Calculated properties

formula; space group; system; experimental value; functional; remark; result
ZnPbF6; R-3, No. 148; -; a = 5.21, c = 14.15 Å (diffraction); r²SCAN; -; "lattice constant a 5.172 Å; lattice constant c 14.32 Å; density 5.804 g/cm³; mean distance to the nearest neighbour 2.022 Å; shortest distance between two atoms 2.013 Å"
ordered Sc0.2Al0.8N; Cm, No. 8; Sc_Al[0] defect (site 3 of 4), supercell size: 50 atoms, reference: pure elements; -; PET-OMat-S+D3(BJ) (machine-learned potential); -; formation energy -0.03 eV
TaS2; R-3m; Al substituting for Ta, 1 in 8; -; GAM; -; density of states within about 0.4 eV of the Fermi level 0.386 states/eV per atom
CoSb2O3Br2; -; sheet; -; PBEsol+U; not the ground state; electron affinity 3.68 eV
VMo11; Immm; (001) surface, 6.6 Å film; -; r²SCAN; -; "mean distance to the nearest neighbour 2.638 Å; distance between the film's outermost nuclei 4.290 Å; shortest distance between two atoms 2.631 Å"
CaPd7; Fm-3m, No. 225; V_Pd[0] defect (next to 2 Ca and 10 Pd), in the palladium-rich limit, using a cell of 32 atoms; -; optB88-vdW; doubtful: it includes the strain energy of another functional's geometry; formation energy 0.95 eV
Ti2WB2; -; (100)-oriented slab, about 9 Å thick, orientation given in the ordered crystal's axes, with hafnium in place of the outermost titanium; -; HSE06; -; work function 3.65 eV
Ba7SrIr2S12; R32, No. 155; -; -; r²SCAN; -; formation energy -1.83 eV/atom
Zr3Zn3N; Fd-3m, No. 227; P_N defect, site fraction 1/4; -; HSE06; doubtful: the average over energy may be far from the value at the Fermi level itself, and can even change the other way; density of states within about 0.4 eV of the Fermi level 0.505 states/eV per atom
ZrV2O7; Pa-3, No. 205; La_Zr defect, site fraction 1/4; -; r²SCAN; -; "net spin moment of the cell 1 μB; largest spin moment on one atom 0.053 μB"
1T-PtSe2; P-3m1, No. 164; -; -; r²SCAN; -; density of states within about 0.4 eV of the Fermi level 0.210 states/eV per atom
Sn2LaBi3Pb2O12; R3, No. 146; -; -; MACE-MPA-0+D3(BJ) (machine-learned potential); doubtful: the cell and its end members may not have kept one structure; energy of mixing from SnBi2PbO6 and SnLa2PbO6 in the R3 structure -1.724 meV/atom